{"formula": "Zn5S3SeTe", "sg": "R3m", "xc": "Stillinger-Weber (force field)", "single-crystal elastic constant C44 [GPa]": 29.21, "ν_VRH": 0.336, "polycrystalline longitudinal sound velocity [km/s]": 5.615, "aggregate shear-wave velocity VS [km/s]": 2.789, "θD from elastic constants [K]": 330.5}
{"formula": "hexagonal Sn2SbBr", "sg": "P-6m2, No. 187", "xc": "r²SCAN", "polycrystalline shear modulus in the Voigt-Reuss-Hill approximation [GPa]": 14.64, "VRH-averaged elastic modulus E [GPa]": 38.69, "single-crystal elastic constant C11 [GPa]": 51.44, "single-crystal elastic constant C12 [GPa]": 24.95, "single-crystal elastic constant C13 [GPa]": 27.91, "single-crystal elastic constant C33 [GPa]": 62.16}
{"formula": "rhombohedral Cd2AlNbS6", "sg": "R3, No. 146", "case": "-0.75% (11-20) biaxial strain", "xc": "GGA-PBE", "cell volume per atom [A^3/atom]": 21.4}
{"formula": "rhombohedral HfZrWMo3", "sg": "R3m, No. 160", "xc": "GGA-PBE", "remark": "doubtful: it includes the strain energy of another functional's geometry", "formation energy from the elements [eV/atom]": -0.14}
{"formula": "trigonal PtNiCo3", "sg": "P3m1, No. 156", "case": "cell parameters taken from PtNiAl3", "xc": "AM05", "net magnetic moment μ [μ_B/atom]": 1.31}
{"formula": "ordered InTe0.5Se0.5", "case": "ultrathin sheet, uniaxially strained in-plane by -1%, normal to a shortest lattice vector", "xc": "LDA (VWN)", "calculated band gap [eV]": 0.99}
{"formula": "Ga4TeSe3", "sg": "P3m1", "xc": "GGA-PBE", "reciprocal of the direction-averaged inverse hole effective mass [m_0]": 0.149}
{"formula": "FeAg", "sg": "R-3m", "case": "+0.8% biaxial strain in the (10-10) plane", "xc": "GGA-PBE", "unit-cell edge length c [angstrom]": 13.99, "calculated density [g cm⁻³]": 8.906, "mean nearest-neighbour distance [angstrom]": 2.739, "smallest first-neighbour distance of iron [angstrom]": 2.739, "longest Fe bond length in the first coordination shell [angstrom]": 2.823, "strain component in the direction normal to (10-10) [%]": -0.713}
{"formula": "cubic Cs2LiBiCl6", "sg": "Fm-3m, No. 225", "xc": "HSE06@PBE", "calculated band gap [eV]": 4.56}
{"formula": "orthorhombic ordered Sn0.125Si0.375Ge0.5", "sg": "Amm2, No. 38", "xc": "GFN1-xTB (tight binding)", "cell volume per atom [A^3/atom]": 24.1}
{"formula": "hexagonal VPbS2", "sg": "P6_3/mmc, No. 194", "xc": "GGA-PBEsol", "cell volume per atom [A^3/atom]": 19.5}
{"formula": "Sr2ZrHfO6", "sg": "Pmm2", "case": "on the lattice of Sr2ZrTiO6", "xc": "rSCAN", "CBM effective mass [m_0]": 0.60}
{"formula": "VZrSe4", "case": "ultrathin sheet", "xc": "r²SCAN", "E_vac − EF [eV]": 5.75}
{"formula": "rhombohedral LaRh3", "sg": "R-3m, No. 166", "case": "uniaxial [11-20] strain of +2%, laterally clamped", "xc": "GGA-PBEsol", "density of states within about 0.4 eV of the Fermi energy [states/eV per atom]": 0.966, "E_strain [meV per atom]": 4.543, "σ (uniaxial, tension positive) [GPa]": 4.516}
{"formula": "In4GaAlSb6", "sg": "P3m1", "xc": "PET-OMAD-S (machine-learned potential)", "bulk modulus B [GPa]": 44}
{"formula": "orthorhombic PdCoB2", "sg": "Pmn2_1, No. 31", "xc": "GGA-PBEsol", "density of states within about 0.2 eV of the Fermi energy [states/eV per atom]": 0.457}
{"formula": "Ca3VN3", "sg": "Cmcm", "xc": "GGA-PBE", "cell volume per atom [A^3/atom]": 16.1, "measured": "volume 16.04 Å³/atom (diffraction)"}
{"formula": "orthorhombic BaPbHf2O6", "sg": "Pmm2, No. 25", "xc": "MACE-MPA-0+D3(BJ) (machine-learned potential)", "remark": "without LO-TO splitting", "highest-frequency Γ mode without LO–TO splitting [cm-1]": 730}
{"formula": "tetragonal BaSc2Si2", "sg": "P4mm, No. 99", "xc": "GGA-PBE", "calculated band gap [eV]": 0.60}
{"formula": "C54-TiSi2", "case": "+3% uniaxial strain parallel to [001]", "xc": "MS2", "density of states within about 0.2 eV of the Fermi energy [states/eV per atom]": 0.377}
{"formula": "rutile HfO2", "sg": "P42/mnm", "xc": "GGA-PBEsol", "cell volume per atom [A^3/atom]": 12.3, "measured": "HfO2 (P21/c): volume 11.53 Å³/atom (diffraction)"}
{"formula": "rhombohedral P4Te3", "sg": "R-3m, No. 166", "xc": "PBE+D3(BJ)", "remark": "doubtful", "density of states within about 0.2 eV of the Fermi energy [states/eV per atom]": 0.179}
{"formula": "HfZrO4", "sg": "P21", "xc": "GGA-PBEsol", "cell volume per atom [A^3/atom]": 11.5}
{"formula": "CaSnF6", "sg": "R-3", "xc": "GGA-PBEsol", "cell volume per atom [A^3/atom]": 17.5}